Simulation summary

ordered PbZn₂S₀.₅Se₂.₅ [P3m1] by DFT (PBEsol) => V/N 25.7 Å³/atom
tungsten(IV) oxide [I4₁/amd] by rMS-RPBEl => V/N 10.9 Å³/atom [expt.: WO2 (P21/c): volume = 11.09 Å³/atom (diffraction)]
Co₂Al₅ [P6₃/mmc], +0.8% biaxial strain in the (11-20) plane by SevenNet-0 (machine-learned potential) => V/N 13.9 Å³/atom [expt.: unstrained Co2Al5 (P63/mmc): volume = 13.67 Å³/atom (diffraction)]
Nb₂CoCu [I4/mmm], +1.5% uniaxial strain along [110] by r2SCAN meta-GGA => V/N 14.5 Å³/atom
TlAlPo2 [I4/mcm], +1.5% biaxial strain in the (001) plane by DFT (PBEsol) => V/N 32.2 Å³/atom
Ba₂MgSeO₆ [Fm3̄m] by DFT (PBEsol) => V/N 12.6 Å³/atom
Ta₂IrAl₃ [P6₃/mmc] by r²SCAN-L => V/N 15.3 Å³/atom
ordered Ba₀.₇₅Sr₀.₂₅NiO₂ [Imm2], +1% uniaxial strain along [001] by PET-OMat-S (machine-learned potential) => V/N 15.9 Å³/atom
SrGeF6 [Fm-3m] by SevenNet-0 (machine-learned potential) => V/N 19.1 Å³/atom
Ca₃Fe₂PbO₉ [P3̄m1] by PET-OMat-S (machine-learned potential) => V/N 12.8 Å³/atom
MgNb₂C [R3m] by WC => V/N 15.8 Å³/atom
BaCdAsF [P4/nmm], +0.75% uniaxial strain along [001] by PET-MAD-S 1.6 (machine-learned potential) => V/N 23.5 Å³/atom
V₅Se₄ [I4/m], +3% uniaxial strain along [100] by PET-OMAD-S (machine-learned potential) => V/N 15.5 Å³/atom
ilmenite-type zinc metagermanate by MACE-MPA-0 (machine-learned potential) => V/N 10.3 Å³/atom
AuAlSnSe₄ [I4̄] by DFT-LDA => V/N 25.0 Å³/atom
TiMnFePt [F4̄3m], +1.5% biaxial strain in the (001) plane by r2SCAN meta-GGA (remark: doubtful) => V/N 14.2 Å³/atom